Formula; Space group; Theory; Volume [Å³ per atom]; experimental value
RhLi7; Pmna; r²SCAN; 16; -
TaSbO4F2; Ima2; r²SCAN; 18; -
Au2Ba3As2; Immm; GGA-PBE; 31; -
Pd4CoLa; P4/mmm; GGA-PBE; 17; -
CsTl4F5; Ama2; GGA-PBE; 26; -
GdO2H; Pmn2_1; r2SCAN+rVV10; 12; -
Rb2NaCrS4; Fddd; r²SCAN; 30; -
AlF3; R-3m; r²SCAN; 13; AlF3 (R-3c): volume 10.90 Å³/atom (diffraction)
Zr2NiIn8; P4/mmm; r²SCAN; 22; -
KSbP2O8; C2/m; r²SCAN; 14; -
NiAg2Sr2O2Se2; I4/mmm; r²SCAN; 18; -
Nb13Ti4; I4/m; GGA-PBEsol; 17; -
Na3SbO4; P2/c; GGA-PBE; 13; volume 12.21 Å³/atom (diffraction)
Mg3As2; P-4m2; BEEF-vdW; 25; Mg3As2 (Pn-3m): volume 22.70 Å³/atom (diffraction)
PbF2; P4/nmm; r²SCAN; 16; PbF2 (Fm-3m): volume 18.02 Å³/atom (diffraction)
BeGeAs2; I-42d; HSE; 20; -
Mg2HfBr6; P3m1; r2SCAN+rVV10; 25; -
Mn4CsAsTe3; C2/m; r2SCAN+rVV10; 33; -
Pb2Zr; P6_222; r²SCAN; 25; -
δ-TaN; -; GGA-PBE; 11; TaN (P6/mmm): volume 11.28 Å³/atom (diffraction)
Mn2RuC6N6; P-31m; r²SCAN; 14; -
SnBaB2Se6; R-3; r2SCAN+rVV10; 28; -
Nb5Si3C Nowotny phase; -; GGA-PBE; 15; -
NpRu2Si2; I4/mmm; r²SCAN; 17; volume 16.33 Å³/atom (diffraction)